Task: estimate the Boltzmann equation in r2SCAN result for geikielite (magnesium titanate) (R-3).
Answer: ratio of coherence conductivity κc to total lattice thermal conductivity κL at 300 K (BTE with the r2SCAN functional) 4.69 %, anisotropy factor κ_lat(max)/κ_lat(min) at T = 300 K from the BTE with the r2SCAN meta-GGA 1.08, lattice thermal conductivity along the least conductive direction at 300 K (BTE, r2SCAN) 11.35 W/(m·K), r2SCAN Boltzmann-equation mean phonon linewidth relative to frequency at 300 K 1.77 % and r²SCAN-calculated mean κph at 300 K 12.0 W/(m·K)
Measurements on MgTiO3 (R-3) find a thermal conductivity of 7.53 W/(m K) (commercial dielectric ceramic grade).

Task: estimate the Boltzmann equation in r2SCAN result for scheelite-type zirconium germanate.
Answer: ratio of coherence conductivity κc to total lattice thermal conductivity κL at 300 K (BTE with the r2SCAN functional) 3.00 %, anisotropy factor κ_lat(max)/κ_lat(min) at T = 300 K from the BTE with the r2SCAN meta-GGA 1.59, lattice thermal conductivity along the least conductive direction at 300 K (BTE, r2SCAN) 9.52 W/(m·K), r2SCAN Boltzmann-equation mean phonon linewidth relative to frequency at 300 K 1.10 % and r²SCAN-calculated mean κph at 300 K 13.25 W/(m·K)

Q: What does Boltzmann equation in r2SCAN+rVV10 give for TlIn5S6 (P2_1/m)?
A: The ratio of coherence conductivity κc to total lattice thermal conductivity κL at 300 K (BTE with the r2SCAN functional) is 33.06 %, the anisotropy factor κ_lat(max)/κ_lat(min) at T = 300 K from the BTE with the r2SCAN meta-GGA is 2.51, the lattice thermal conductivity along the least conductive direction at 300 K (BTE, r2SCAN) is 0.38 W/(m·K), the r2SCAN Boltzmann-equation mean phonon linewidth relative to frequency at 300 K is 7.77 % and the κl,avg (300 K, phonon BTE, r2SCAN) is 0.62 W/(m·K).

Task: estimate the Boltzmann equation in r2SCAN+rVV10 result for BeSnP2 (I-42d).
Answer: ratio of coherence conductivity κc to total lattice thermal conductivity κL at 300 K (BTE with the r2SCAN functional) 0.00 %, anisotropy factor κ_lat(max)/κ_lat(min) at T = 300 K from the BTE with the r2SCAN meta-GGA 1.12, lattice thermal conductivity along the least conductive direction at 300 K (BTE, r2SCAN) 32.57 W/(m·K), r2SCAN Boltzmann-equation mean phonon linewidth relative to frequency at 300 K 0.30 % and direction-averaged lattice thermal conductivity κL at 300 K from dispersion-corrected r2SCAN 35.1 W/(m·K)

Q: What does Boltzmann equation in r2SCAN give for Sr2Sn (Pnma)?
A: The ratio of coherence conductivity κc to total lattice thermal conductivity κL at 300 K (BTE with the r2SCAN functional) is 12.00 %, the anisotropy factor κ_lat(max)/κ_lat(min) at T = 300 K from the BTE with the r2SCAN meta-GGA is 1.06, the lattice thermal conductivity along the least conductive direction at 300 K (BTE, r2SCAN) is 1.02 W/(m·K), the r2SCAN Boltzmann-equation mean phonon linewidth relative to frequency at 300 K is 2.00 % and the κl,avg (300 K, phonon BTE, r2SCAN) is 1.06 W/(m·K).

Task: estimate the Boltzmann equation in r2SCAN result for Nd6NpO12 (R-3).
Answer: ratio of coherence conductivity κc to total lattice thermal conductivity κL at 300 K (BTE with the r2SCAN functional) 8.00 % and mean fractional phonon linewidth ⟨Γ/ω⟩ at T = 300 K from r²SCAN 2.0 %

Q: What does Boltzmann equation in r2SCAN give for Sr2NdBiO6 (P2_1/c)?
A: The ratio of coherence conductivity κc to total lattice thermal conductivity κL at 300 K (BTE with the r2SCAN functional) is 17.93 %, the κL,max/κL,min (r2SCAN, 300 K) is 1.15, the r2SCAN phonon thermal conductivity κph in the direction of poorest heat conduction at 300 K is 2.32 W/(m·K), the mean fractional phonon linewidth ⟨Γ/ω⟩ at T = 300 K from r²SCAN is 3.7 % and the κl,avg (300 K, phonon BTE, r2SCAN) is 2.45 W/(m·K).

Q: What does Boltzmann equation in r2SCAN+rVV10 give for B3 aluminum arsenide?
A: The ratio of coherence conductivity κc to total lattice thermal conductivity κL at 300 K (BTE with the r2SCAN functional) is 0.33 %, the anisotropy factor κ_lat(max)/κ_lat(min) at T = 300 K from the BTE with the r2SCAN meta-GGA is 1.00, the lattice thermal conductivity along the least conductive direction at 300 K (BTE, r2SCAN) is 100.20 W/(m·K), the r2SCAN Boltzmann-equation mean phonon linewidth relative to frequency at 300 K is 0.26 % and the direction-averaged lattice thermal conductivity κL at 300 K from dispersion-corrected r2SCAN is 100.2 W/(m·K).
Measurements on it find a thermal conductivity of 84 W/(m K) (sphalerite, 300 K).

Q: What does Boltzmann equation in r2SCAN give for Cu2CdGeSe3S (Cm)?
A: The ratio of coherence conductivity κc to total lattice thermal conductivity κL at 300 K (BTE with the r2SCAN functional) is 2.60 %, the anisotropy factor κ_lat(max)/κ_lat(min) at T = 300 K from the BTE with the r2SCAN meta-GGA is 1.21, the lattice thermal conductivity along the least conductive direction at 300 K (BTE, r2SCAN) is 3.64 W/(m·K), the r2SCAN Boltzmann-equation mean phonon linewidth relative to frequency at 300 K is 3.57 % and the r²SCAN-calculated mean κph at 300 K is 3.99 W/(m·K).

Task: estimate the Boltzmann equation in r2SCAN+rVV10 result for Ga4Te3 (Pnnm).
Answer: ratio of coherence conductivity κc to total lattice thermal conductivity κL at 300 K (BTE with the r2SCAN functional) 13.00 %, r2SCAN Boltzmann-equation mean phonon linewidth relative to frequency at 300 K 3.20 % and κl,avg (300 K, phonon BTE, r2SCAN) 1.10 W/(m·K)

Task: estimate the Boltzmann equation in r2SCAN result for GaAlTe3 (Cc).
Answer: ratio of coherence conductivity κc to total lattice thermal conductivity κL at 300 K (BTE with the r2SCAN functional) 1.15 %, anisotropy factor κ_lat(max)/κ_lat(min) at T = 300 K from the BTE with the r2SCAN meta-GGA 1.51, lattice thermal conductivity along the least conductive direction at 300 K (BTE, r2SCAN) 3.28 W/(m·K), r2SCAN Boltzmann-equation mean phonon linewidth relative to frequency at 300 K 0.92 % and r²SCAN-calculated mean κph at 300 K 4.1 W/(m·K)

Q: What does Boltzmann equation in r2SCAN give for LaMoN3 (C2/c)?
A: The ratio of coherence conductivity κc to total lattice thermal conductivity κL at 300 K (BTE with the r2SCAN functional) is 8.82 %, the κL,max/κL,min (r2SCAN, 300 K) is 1.77, the r2SCAN phonon thermal conductivity κph in the direction of poorest heat conduction at 300 K is 2.76 W/(m·K), the mean fractional phonon linewidth ⟨Γ/ω⟩ at T = 300 K from r²SCAN is 2.1 % and the κl,avg (300 K, phonon BTE, r2SCAN) is 3.58 W/(m·K).

Task: estimate the Boltzmann equation in r2SCAN+rVV10 result for Cu2MgGeTe4 (I-42m).
Answer: ratio of coherence conductivity κc to total lattice thermal conductivity κL at 300 K (BTE with the r2SCAN functional) 1.23 %, anisotropy factor κ_lat(max)/κ_lat(min) at T = 300 K from the BTE with the r2SCAN meta-GGA 1.28, lattice thermal conductivity along the least conductive direction at 300 K (BTE, r2SCAN) 5.22 W/(m·K), r2SCAN Boltzmann-equation mean phonon linewidth relative to frequency at 300 K 1.33 % and κl,avg (300 K, phonon BTE, r2SCAN) 6.19 W/(m·K)

Q: What does Boltzmann equation in r2SCAN give for LaCuTeS (P21/c)?
A: The ratio of coherence conductivity κc to total lattice thermal conductivity κL at 300 K (BTE with the r2SCAN functional) is 8.01 %, the anisotropy factor κ_lat(max)/κ_lat(min) at T = 300 K from the BTE with the r2SCAN meta-GGA is 1.61, the lattice thermal conductivity along the least conductive direction at 300 K (BTE, r2SCAN) is 1.39 W/(m·K), the r2SCAN Boltzmann-equation mean phonon linewidth relative to frequency at 300 K is 2.31 % and the r²SCAN-calculated mean κph at 300 K is 1.76 W/(m·K).

Task: estimate the Boltzmann equation in r2SCAN+D4 result for Ge2SiSb3 (C2/m).
Answer: ratio of coherence conductivity κc to total lattice thermal conductivity κL at 300 K (BTE with the r2SCAN functional) 0.00 %, κl,avg (300 K, phonon BTE, r2SCAN) 9.10 W/(m·K), mode-averaged phonon linewidth normalized by frequency at 300 K in r2SCAN with van der Waals corrections 0.6 %, lattice thermal conductivity along the least conductive direction at 300 K (BTE, r2SCAN) 2.01 W/(m·K) and lattice thermal conductivity anisotropy κ_max/κ_min at 300 K (dispersion-corrected r2SCAN) 8.7

Q: What does Boltzmann equation in r2SCAN give for NaGd4S5 (Immm)?
A: The ratio of coherence conductivity κc to total lattice thermal conductivity κL at 300 K (BTE with the r2SCAN functional) is 0.00 % and the mean fractional phonon linewidth ⟨Γ/ω⟩ at T = 300 K from r²SCAN is 0.6 %.

Task: estimate the Boltzmann equation in r2SCAN result for calcite-type AlBO3 (R-3c).
Answer: ratio of coherence conductivity κc to total lattice thermal conductivity κL at 300 K (BTE with the r2SCAN functional) 1.04 %, anisotropy factor κ_lat(max)/κ_lat(min) at T = 300 K from the BTE with the r2SCAN meta-GGA 1.06, lattice thermal conductivity along the least conductive direction at 300 K (BTE, r2SCAN) 42.54 W/(m·K), r2SCAN Boltzmann-equation mean phonon linewidth relative to frequency at 300 K 0.55 % and r²SCAN-calculated mean κph at 300 K 44.3 W/(m·K)

Q: What does Boltzmann equation in r2SCAN+rVV10 give for ditungsten nitride (P6_3/mmc)?
A: The ratio of coherence conductivity κc to total lattice thermal conductivity κL at 300 K (BTE with the r2SCAN functional) is 0.06 % and the r2SCAN Boltzmann-equation mean phonon linewidth relative to frequency at 300 K is 0.13 %.

Q: What does Boltzmann equation in r2SCAN+rVV10 give for carbon (Immm)?
A: The ratio of coherence conductivity κc to total lattice thermal conductivity κL at 300 K (BTE with the r2SCAN functional) is 0.20 %, the r2SCAN Boltzmann-equation mean phonon linewidth relative to frequency at 300 K is 0.13 % and the κl,avg (300 K, phonon BTE, r2SCAN) is 87.51 W/(m·K).
Experimentally, C (Fd-3m) has a thermal conductivity of 2200 W/(m K) (300 K).

Task: estimate the Boltzmann equation in r2SCAN result for orthorhombic Ru2Ge3.
Answer: ratio of coherence conductivity κc to total lattice thermal conductivity κL at 300 K (BTE with the r2SCAN functional) 20.62 %, κL,max/κL,min (r2SCAN, 300 K) 1.35, r2SCAN phonon thermal conductivity κph in the direction of poorest heat conduction at 300 K 2.37 W/(m·K), mean fractional phonon linewidth ⟨Γ/ω⟩ at T = 300 K from r²SCAN 1.6 % and κl,avg (300 K, phonon BTE, r2SCAN) 2.71 W/(m·K)

Q: What does Boltzmann equation in r2SCAN+rVV10 give for MgHgTe2 (R3m)?
A: The ratio of coherence conductivity κc to total lattice thermal conductivity κL at 300 K (BTE with the r2SCAN functional) is 5.48 %, the anisotropy factor κ_lat(max)/κ_lat(min) at T = 300 K from the BTE with the r2SCAN meta-GGA is 1.57, the vdW-corrected r2SCAN phonon thermal conductivity κph in the direction of poorest heat conduction at 300 K is 1.13 W/(m·K), the r2SCAN Boltzmann-equation mean phonon linewidth relative to frequency at 300 K is 5.80 % and the κl,avg (300 K, phonon BTE, r2SCAN) is 1.56 W/(m·K).

Task: estimate the Boltzmann equation in r2SCAN result for Ca6Al2O (C2/m).
Answer: ratio of coherence conductivity κc to total lattice thermal conductivity κL at 300 K (BTE with the r2SCAN functional) 12.72 % and mean fractional phonon linewidth ⟨Γ/ω⟩ at T = 300 K from r²SCAN 4.8 %

Q: What does Boltzmann equation in r2SCAN+rVV10 give for Ga4GeBi2Te (I-42m)?
A: The ratio of coherence conductivity κc to total lattice thermal conductivity κL at 300 K (BTE with the r2SCAN functional) is 0.73 % and the r2SCAN Boltzmann-equation mean phonon linewidth relative to frequency at 300 K is 1.01 %.

Task: estimate the Boltzmann equation in r2SCAN+rVV10 result for CuTaS3 (Pnma).
Answer: ratio of coherence conductivity κc to total lattice thermal conductivity κL at 300 K (BTE with the r2SCAN functional) 1.00 %, anisotropy factor κ_lat(max)/κ_lat(min) at T = 300 K from the BTE with the r2SCAN meta-GGA 3.87, lattice thermal conductivity along the least conductive direction at 300 K (BTE, r2SCAN) 4.36 W/(m·K), r2SCAN Boltzmann-equation mean phonon linewidth relative to frequency at 300 K 1.70 % and κl,avg (300 K, phonon BTE, r2SCAN) 8.61 W/(m·K)